| Formula | Symmetry | Theory | Cell volume per atom [Å³/atom] | expt. |
|---|---|---|---|---|
| BaCaFeCu3As4 | Cmmm | DFT (r2SCAN) | 19.5 | - |
| NaLa3SiS3 | #214 | DFT (r2SCAN) | 27.1 | - |
| Ba3TiO5 | #129 | DFT (r2SCAN) | 17.8 | - |
| K4Bi3SbO12 | #2 | DFT (r2SCAN) | 16.7 | - |
| Ti2BeN | Cmcm | DFT-PBEsol | 11.3 | - |
| W4(N2)(N3H)(N3)22 | #1 | HSE06+D3 | 15.3 | - |
| La2GaN2 | #11 | DFT (r2SCAN) | 18.4 | - |
| Hf3ReOsHg2 | #63 | DFT (r2SCAN) | 19.2 | - |
| Bi2Rh2O7 | Fd-3m | SCAN | 12.3 | - |
| TaMnSb | #129 | DFT (r2SCAN) | 19.5 | - |
| SrTiO3 | Ima2 | DFT (r2SCAN) | 11.9 | SrTiO3 (Pm-3m): volume 11.85 Å³/atom (diffraction) |
| KSr2Ta4Ru8Sn4 | #123 | r²SCAN+rVV10 | 21.6 | - |
| Bi2MgS4 | #12 | hybrid DFT (HSE06) | 24.7 | - |
| Sm3Os4Ge13 | #223 | DFT (r2SCAN) | 18.7 | - |
| Ir2Zn | #164 | r²SCAN+rVV10 | 13.8 | - |
| NaBa2YTi4O12 | P2/c | hybrid DFT (HSE06) | 15.6 | - |
| HfZrO4 | P21/c | DFT (r2SCAN) | 11.7 | - |
| PdAg3 | #221 | DFT (r2SCAN) | 16.6 | - |
| ordered Mg0.2Hg0.8Se0.1S0.9 | #5 | r²SCAN+rVV10 | 22.8 | - |
| LiInO2 | Pmm2 | DFT (r2SCAN) | 10.9 | - |
| Sr2BiAlO6 | #14 | r²SCAN+rVV10 | 12.4 | - |
| Nb15VAl7SiC8 | #156 | DFT (r2SCAN) | 14.3 | - |
| GaSi3C3N | #186 | DFT (r2SCAN) | 10.5 | - |
| Li2Mg30Zn8O39 | #115 | DFT (r2SCAN) | 9.5 | - |